First-principles data

| crystal | space group | case | method | remark | computed bandgap energy [eV] | experimental value |
|---|---|---|---|---|---|---|
| RbSnS2F | No. 11 | - | HSE06 | - | 3.01 | - |
| ZnSiN2 | No. 160 | - | HSE06 | - | 2.04 | - |
| Al4BSb5 | R3m | - | optB86b-vdW | - | 0.00 | - |
| TaNbGe | No. 69 | - | optB86b-vdW | - | 0.00 | - |
| Cs2CaMgF6 | No. 225 | - | PBE0-1/3 | - | 11.15 | - |
| PdNi2Sn4 | No. 166 | under an applied pressure of 16 GPa | HSE06 | - | 0.00 | - |
| In2Al3As3P2 | No. 44 | under an applied pressure of 6 GPa | HSE06 | - | 1.81 | - |
| Ti3TaIn2C2 | No. 156 | - | HSE06 | - | 0.00 | - |
| AgAlS2 | R-3m | -3.6% uniaxial strain along [1-100], other dimensions held | HSE06 | - | 2.46 | unstrained AgAlS2 (I-42d): band gap = 3.13 eV (single crystal, room-temperature gap) |
| AgBSeS | No. 9 | - | HSE06 | doubtful: it relaxed to a cell whose proportions differ from the given one's by over 8% | 2.79 | - |
| Na2PbSb2 | No. 72 | - | r2SCAN+SOC | - | 0.00 | - |
| B2NP | No. 122 | under an applied pressure of 3 GPa | M08-SO | - | 5.84 | - |